orthorhombic NbW (space group Cmme); OFR2; volume 17 Å³ per atom
BaMg2S3 (space group Immm); PET-OMAD-S (machine-learned potential); volume 23 Å³ per atom
Co4ZrTaSi4 (space group Cmmm), -0.8% biaxial strain in the (001) plane; r²SCAN; volume 13 Å³ per atom
cubic Rh7Sn (space group Fm-3m); GGA-PBEsol; volume 14 Å³ per atom
rhombohedral NaFeS3 (space group R-3); PET-MAD-S 1.6 (machine-learned potential) (remark: doubtful: it relaxed to a cell whose proportions differ from the given one's by over 8%); volume 19 Å³ per atom
beta-brass (CuZn) (space group Pm-3m); PET-OMAD-S (machine-learned potential); volume 12 Å³ per atom; vs lab value: volume 12.77 Å³/atom (diffraction)
Mg3PtAl3Ge2 (space group P-62m); r2SCAN+rVV10; volume 17 Å³ per atom
monoclinic YSc2AlInN5 (space group Cm); r²SCAN; volume 12 Å³ per atom
trigonal In3Ga3As4P2 (space group P3m1); r2SCAN+D3(BJ)-ATM+SOC; volume 24 Å³ per atom
hexagonal SnGe (space group P63mc); BLYP; volume 32 Å³ per atom
hexagonal Mg2HfZn6 (space group P6/mmm); HSE; volume 17 Å³ per atom
rhombohedral V2IrC (space group R3m); GGA-PBEsol; volume 11 Å³ per atom
cubic Mn2IrSn (space group F-43m); r²SCAN (remark: not the ground state); volume 16 Å³ per atom
Zr3NiN (space group Cmcm); HSE; volume 16 Å³ per atom
tetragonal ErMn2Si2 (space group I4/mmm); MACE-MPA-0 (machine-learned potential); volume 16 Å³ per atom
cubic KTaO3 (space group Pm-3m); rev-vdW-DF2; volume 13 Å³ per atom; vs lab value: volume 12.69 Å³/atom (298 K, diffraction)
cubic MgCu4Tl (space group F-43m); r2SCAN+SOC; volume 14 Å³ per atom
Cd3Hg2S4Te (space group Imm2), at 2 GPa; DFT-LDA; volume 25 Å³ per atom
monoclinic BiRhI6 (space group C2), -0.75% uniaxial strain along [100]; r2SCAN+D3(BJ); volume 39 Å³ per atom
monoclinic Mg2Si2PSbAs2 (space group C2), +3% biaxial strain in the (001) plane; vdW-DF3-opt1; volume 25 Å³ per atom
trigonal SnCdS2 (space group P-3m1); AM05; volume 22 Å³ per atom
rhombohedral GdGaO3 (space group R3c); r²SCAN; volume 11 Å³ per atom
BaTiF6 (space group R-3m); TM; volume 14 Å³ per atom
Ti6CSb (space group R-3); r²SCAN; volume 16 Å³ per atom